Q: What does r²SCAN give for orthorhombic Ir1 La1 Lu5 Te2 (Amm2, No. 38)?
A: The volume is 26 Å³ per atom.

Q: What does MACE-MPA-0 (machine-learned potential) give for TiCo2As2 (P-3m1) (+0.5% uniaxial strain along [1-100])?
A: The volume is 15 Å³ per atom.

Task: estimate the DFT-LDA result for LiAgScAlS4 (I-4).
Answer: volume 21 Å³ per atom

Measurements on Ag (Fm-3m) at ambient pressure find a volume of 17.05 Å³/atom (293 K, diffraction).
Task: estimate the GGA-PBEsol result for body-centered cubic silver (at 10 GPa).
Answer: volume 16 Å³ per atom